1. Ga2TeSe [R3m]: PBE+D3(BJ) bulk modulus B_0 29 GPa
2. NaCrS2 [P-3m1]: PBEsol bulk modulus B_0 66 GPa
3. Cd3ZnSe4 [P-43m]: PBEsol+D3(BJ) bulk modulus B_0 60 GPa
4. WSeO6 [P4/mmm]: PET-OMAD-S (machine-learned potential) bulk modulus B_0 160 GPa
5. GeSe [P63/mmc]: rev-vdW-DF2 bulk modulus B_0 55 GPa [observed: GeSe (Pnma): bulk modulus 37.9 GPa]
6. TaP [P-6m2], lattice fixed to that of MoP: PET-OMAD-S (machine-learned potential) bulk modulus B_0 299 GPa [observed: unstrained TaP (I41md): bulk modulus 225 GPa (synchrotron XRD in a diamond anvil cell)]
7. SrCaCu2S4 [P4/mmm]: SevenNet-l3i5 (machine-learned potential) bulk modulus B_0 63 GPa
8. IrPd7Ge2Si6 [Pm]: PET-OMat-S (machine-learned potential) bulk modulus B_0 144 GPa
9. Te2MoO9 [P4/mmm]: PET-MAD-S 1.6 (machine-learned potential) bulk modulus B_0 189 GPa
10. Ta [Im-3m]: AM05 bulk modulus B_0 212 GPa [observed: bulk modulus 196.3 GPa]
11. tetragonal WO3 [P4/nmm]: PBE bulk modulus B_0 151 GPa [observed: WO3 (P21/c): bulk modulus 27 GPa]
12. In3GaS4 [Cm]: PET-OMAD-S+D3(BJ) (machine-learned potential) bulk modulus B_0 38 GPa
13. zinc-blende GaP [F-43m]: r2SCAN+D4 bulk modulus B_0 93 GPa [observed: bulk modulus 88 GPa (zincblende)]
14. Ta2NbN3 [P-6]: SevenNet-0 (machine-learned potential) bulk modulus B_0 292 GPa
15. In3N2As [I-4m2]: PBE bulk modulus B_0 86 GPa
16. BaPbS2 [R-3m]: SevenNet-0 (machine-learned potential) bulk modulus B_0 47 GPa